DFT results

Task: estimate the DFT-PBEsol result for PbSrTiSnO6 [P4/mmm].
Answer: E_f -2.3 eV/atom

Task: estimate the revTPSS result for Ti2Pd2GeSi [Pmn2_1] (remark: doubtful: it includes the strain energy of another functional's geometry).
Answer: E_f -0.9 eV/atom

Q: What does DFT-PBEsol give for K2AgCl3 [P-3m1]?
A: The E_f is -1.4 eV/atom.

Q: What does DFT (LDA) give for Pb3ZnSe4 [R-3m] (remark: doubtful: it includes the strain energy of another functional's geometry)?
A: The E_f is -0.4 eV/atom.

Q: What does DFT-r2SCAN give for HfSnO4 [P2_12_12] (remark: doubtful: it includes the strain energy of another functional's geometry)?
A: The E_f is -2.9 eV/atom.

Task: estimate the WC result for zinc germanium nitride (ZnGeN2) [P2_1/c] (remark: doubtful: it includes the strain energy of another functional's geometry).
Answer: E_f -0.2 eV/atom

Q: What does MACE-MPA-0 (machine-learned potential) give for strontium plumbate (SrPbO3) [P3m1]?
A: The E_f is -1.7 eV/atom.
Measurements on SrPbO3 (Pnma) find a formation enthalpy of -949.4 kJ/mol (powder, 298.15 K, isoperibol solution calorimetry in 6M HCl).

Q: What does DFT-PBEsol give for Cu4SiCS6 [C2]?
A: The E_f is -0.1 eV/atom.

Task: estimate the DFT-PBEsol result for NbTaZr2Si4 [Pmmm].
Answer: E_f -0.5 eV/atom

Task: estimate the DFT-PBE result for Pb3Hg3S2Se4 [P4mm].
Answer: E_f -0.3 eV/atom

Task: estimate the DFT-PBEsol result for IrPt2PdSi4 [Pm].
Answer: E_f -0.7 eV/atom

Q: What does PET-MAD-S 1.6 (machine-learned potential) give for ScZn2Te3Cl [P-6m2]?
A: The E_f is -0.7 eV/atom.